Task: estimate the r2SCAN+rVV10 result for Sn2BiF (P3m1).
Answer: density 6.54 g/cm³, energy above competing phases 207 meV/atom, cohesive energy 3.30 eV/atom and states at Fermi level 0.04 per eV per atom

Task: estimate the DFT-r2SCAN result for MgZrCu4(110) surface (F-43m).
Answer: surface energy 1.72 J/m2

Q: What does DFT-r2SCAN give for TiVGaC (P-3m1)?
A: The bulk modulus is 169 GPa.

Q: What does DFT-r2SCAN give for Ti4MoNi3(201) surface (P4/mmm) (non-spin-polarized)?
A: The surface energy is 2.08 J/m2.

Q: What does r2SCAN+U give for Ti3SiO8 (C2/c)?
A: The volume is 9.5 Å³/atom.

Q: What does r2SCAN+rVV10 give for Mg3SbO (Pm-3m)?
A: The density is 4.16 g/cm³, the cohesive energy is 3.38 eV/atom and the states at Fermi level is 0.216 per eV per atom.

Task: estimate the r2SCAN+rVV10 result for Ti2Se5 (R-3m) (remark: the magnetic order is undecided).
Answer: magnetic moment 0.01 μB/atom

Q: What does PBEsol+DMFT at 600 K with a fixed double counting, paramagnetic give for Ti2Mn3Si (R-3m) (double counting: fixed, bands: pbesol, kelvin: 600)?
A: The paramagnet's gap by DMFT is 0.0 eV, the mass enhancement by DMFT is 1.80, the electronic heat capacity coefficient γ by DMFT, per formula unit is 26.5 mJ/(mol K²), the paramagnet's largest lasting local moment along one axis by DMFT is 0.79 μB and the largest instantaneous local moment along one axis by DMFT is 2.18 μB.

Q: What does r2SCAN+U give for LiCuMgCrO4 (Cm)?
A: The gain of a spin spiral over the lowest collinear order is 0.0 meV per magnetic atom, the twist of the spin spiral is 0 ° per nm and the angle from collinear of the spiral's nearest spins that turn is 0.00 °.

Q: What does DFT-r2SCAN give for Hf6N (R-3)?
A: The volume is 19.6 Å³/atom.

Q: What does r2SCAN+rVV10 give for PdOsS3 (P-1)?
A: The density is 7.80 g/cm³, the energy above competing phases is 77 meV/atom, the cohesive energy is 4.88 eV/atom and the states at Fermi level is 0.10 per eV per atom.

Task: estimate the r2SCAN+rVV10 result for LaYSiS5 (P2_1/c).
Answer: magnetic moment 0.00 μB/atom

Q: What does DFT-r2SCAN give for NiS (Fm-3m)?
A: The largest atomic moment is 1.23 μB, the magnetisation is 0.00 T and the lead of parallel spins over the best other order is -268 meV per magnetic atom.
Experimentally, NiS (phase not stated) has an ordered moment of 1.7 μB (for Ni, antiferromagnetic phase, absolute moment).

Task: estimate the DFT-r2SCAN result for Zr2Mo2Si (P-1).
Answer: formation energy -0.46 eV/atom

Q: What does r2SCAN+rVV10 give for InSb (Pmma)?
A: The density is 5.50 g/cm³, the energy above competing phases is 243 meV/atom, the cohesive energy is 2.68 eV/atom and the states at Fermi level is 0.15 per eV per atom.
In the lab, InSb (cubic, F-43m) shows a density of 5.78 g/cm³. In the lab, InSb (zincblende, F-43m) shows a cohesive energy of 128 kcal/mol.

Q: What does DFT-r2SCAN give for PtAu2ZrO5 (C2)?
A: The calculated least direct gap is 1.19 eV.

Q: What does r2SCAN+U give for ScCrF5 (P4/nmm)?
A: The largest atomic moment is 3.09 μB, the magnetisation is 0.00 T and the lead of parallel spins over the best other order is -21 meV per magnetic atom.

Q: What does DFT-r2SCAN give for Cs2CuO3 (Cmcm)?
A: The magnetic moment is 0.00 μB/atom.

Q: What does DFT-r2SCAN give for GeTaN3 (Cc)?
A: The density is 6.04 g/cm³ and the cohesive energy is 5.75 eV/atom.

Task: estimate the DFT-r2SCAN result for BaY2Mg2C3 (I4/mmm).
Answer: magnetic moment 0.00 μB/atom

Q: What does r2SCAN+U give for monoclinic ZrO2?
A: The volume is 11.8 Å³/atom.
In experiments on ZrO2 (P21/c), the volume is 11.70 Å³/atom (diffraction).

Task: estimate the r2SCAN+U result for La6Cr6O17(101) surface (C2).
Answer: surface energy 1.64 J/m2

Task: estimate the DFT-HSE06 result for Na3SmSb2 (Ia-3) (remark: 4f levels left out).
Answer: calculated least direct gap 2.08 eV and calculated band gap with spin-orbit coupling 1.78 eV

Q: What does r2SCAN+rVV10 give for NaCdBi(210) surface (Pnma)?
A: The surface energy is 0.49 J/m2.